Calculated properties

Pb2Si3C3Sn2 [#160], pressure: 12 GPa | PET-OMat-S (machine-learned potential) | volume 16 Å³ per atom
Mg2Zn4SSe5 [#156], under biaxial strain of +1.6% in the (0001) plane | LDA | energy relative to the unstrained cell 3.992 meV/atom | mean in-plane stress, positive in tension 1.700 GPa
WMoS4 [P-3m1] | GFN1-xTB (tight binding) (remark: doubtful: it relaxed to a cell whose proportions differ from the given one's by over 8%) | volume 17 Å³ per atom
YLuSi2O7 [#12], under biaxial strain of -1.5% in the (100) plane | r²SCAN | electron effective mass 0.50 electron masses
rock-salt lead(II) telluride [#225] | LDA | volume 33 Å³ per atom; vs experimental value: volume 33.90 Å³/atom (diffraction)
SrPbTi2O6 (strontium lead titanium oxide) [#123] | rSCAN | formation energy -3.0 eV per atom
ordered Ga0.5Al0.5P [#156] | PBE+D3(BJ) (remark: without LO-TO splitting) | highest zone-center phonon 442 cm⁻¹
KCdSb (potassium cadmium antimonide) [#129], (001) biaxial strain, ε∥ = -3%, ε⊥ = 0 | PBEsol (remark: doubtful: the k-mesh, or the interpolation on it, may be too coarse) | lowest optical phonon at the zone centre (negative if imaginary) 34.74 cm⁻¹